Experiment gives RbPSe6 (Pca21) a = 11.776, b = 6.858, c = 11.46 Å (293 K, diffraction, on the paper's own axes). According to rev-vdW-DF2, RbPSe6 [Pca21, no. 29] has a lattice parameter a of 11.889 Å, a length of lattice vector b of 6.796 Å and a c-axis lattice parameter of 11.257 Å. When InSmBa2Te5 (Cmc21) is measured, a = 4.535, b = 20.151, c = 14.086 Å (153 K, diffraction, on the paper's own axes). At the AM05 level, InSmBa2Te5 [Cmc21, no. 36] shows a lattice parameter a of 4.548 Å, a length of lattice vector b of 20.332 Å and a c-axis lattice parameter of 14.025 Å. According to r2SCAN+D3, Cu4KAsS4 [P21, no. 4] has a lattice parameter a of 6.432 Å, a length of lattice vector b of 6.318 Å, a c-axis lattice parameter of 9.466 Å and a β angle of 102.45 degrees. When Cr5Ge3 (I4/mcm) is measured, a = 9.413, c = 4.78 Å (Cr5Si3 type). According to vdW-DF2, Cr5Ge3 [I4/mcm, no. 140] has a lattice parameter a of 9.637 Å and a c-axis lattice parameter of 4.929 Å. According to BLYP, L12 Au3Pd has a lattice parameter a of 4.204 Å. Experiment gives SnO2 (P42/mnm) a = 4.736, c = 3.185 Å (rutile). According to rVV10, rutile tin dioxide [P42/mnm, no. 136] has a lattice parameter a of 4.834 Å and a c-axis lattice parameter of 3.268 Å. At the PBEsol level, β-magnesium molybdate [C2/m, no. 12] shows a lattice parameter a of 10.297 Å, a length of lattice vector b of 9.291 Å and a c-axis lattice parameter of 7.047 Å. In the lab, CaI2 (P-3m1) shows a = 4.489, c = 6.974 Å. According to r2SCAN-L, CaI2 [P-3m1] has a lattice parameter a of 4.493 Å and a c-axis lattice parameter of 7.202 Å. Measurements on LuPO4 (I41/amd) find a = 6.792, c = 5.954 Å (zircon). According to LDA, zircon-type lutetium phosphate has a lattice parameter a of 6.709 Å and a c-axis lattice parameter of 5.893 Å. Experiment gives BaTiO3 (Pm-3m) a = 4.006 Å (cubic perovskite, ceramic, powder XRD Rietveld). At the LAK level, cubic barium titanate [Pm-3m, no. 221] shows a lattice parameter a of 4.029 Å. Experiment gives Ti2LiO4 (Fd-3m) a = 8.391 Å (diffraction). According to PBE+D3, spinel Ti2LiO4 [Fd-3m, no. 227] has a lattice parameter a of 8.361 Å. When ThO2 (Fm-3m) is measured, a = 5.597 Å (fluorite, 293 K, 15 ppm metal impurities). At the r2SCAN level, fluorite thorium dioxide shows a lattice parameter a of 5.602 Å. As measured, KCuF3 (I4/mcm) has a = 5.855, c = 7.852 Å (tetragonal distorted perovskite, X-ray diffraction). At the MS2 level, type-a potassium copper fluoride shows a lattice parameter a of 5.885 Å and a c-axis lattice parameter of 7.820 Å. In the lab, GaAsO4 (P3121) shows a = 4.986, c = 11.375 Å (173 K, diffraction). At the SCAN level, alpha-quartz-type gallium arsenate shows a lattice parameter a of 4.974 Å and a c-axis lattice parameter of 11.429 Å. As measured, Ba5(BO3)3F (Pnma) has a = 7.608, b = 14.83, c = 10.287 Å (293 K, diffraction, on the paper's own axes). At the r2SCAN0 level, Ba5(BO3)3F [Pnma] shows a lattice parameter a of 7.610 Å, a length of lattice vector b of 14.787 Å and a c-axis lattice parameter of 10.265 Å. At the r2SCAN level, dithallium tritelluride (Tl2Te3) [Cc, no. 9] shows a lattice parameter a of 12.109 Å, a length of lattice vector b of 6.842 Å, a c-axis lattice parameter of 10.402 Å and a β angle of 122.09 degrees. According to HSEsol, RhLa [Cmcm, no. 63] has a lattice parameter a of 3.932 Å, a length of lattice vector b of 11.193 Å and a c-axis lattice parameter of 4.127 Å. Experimentally, Lu2O3 (Ia-3) has a = 10.396 Å (bixbyite). At the HSE06+D3 level, cubic lutetium oxide shows a lattice parameter a of 10.315 Å. In experiments on Sc5Ge3 (P63/mcm), a = 7.94, c = 5.88 Å (hexagonal). At the optB88-vdW level, Sc5Ge3 [P63/mcm, no. 193] shows a lattice parameter a of 7.928 Å and a c-axis lattice parameter of 5.883 Å. As measured, GeP (C2/m) has a = 15.195, b = 3.634, c = 9.194 Å (single crystal, single-crystal X-ray diffraction, on the paper's own axes). At the LDA level, monoclinic germanium phosphide shows a lattice parameter a of 14.172 Å, a length of lattice vector b of 3.659 Å, a c-axis lattice parameter of 8.881 Å and a β angle of 96.74 degrees. Experiment gives TiCu3LiS4 (P-43m) a = 5.506 Å (single crystal, 293 K, single-crystal X-ray diffraction). According to PBE, TiCu3LiS4 [P-43m, no. 215] has a lattice parameter a of 5.515 Å. As measured, As2Te3 (C2/m) has a = 14.4 Å (300 K, on the paper's own axes). According to OFR2, α-arsenic telluride [C2/m, no. 12] has a lattice parameter a of 14.463 Å, a length of lattice vector b of 4.013 Å, a c-axis lattice parameter of 9.876 Å and a β angle of 95.28 degrees. Measurements on CsSnI3 (Pnma) find a = 10.35, b = 4.763, c = 17.684 Å (300 K, X-ray diffraction, on the paper's own axes). At the vdW-DF3-opt2 level, Y-cesium tin iodide shows a lattice parameter a of 10.355 Å, a length of lattice vector b of 4.713 Å and a c-axis lattice parameter of 17.598 Å. When NiGa (Pm-3m) is measured, a = 2.892 Å (diffraction). According to vdW-DF3-opt2, B2 NiGa [Pm-3m] has a lattice parameter a of 2.899 Å.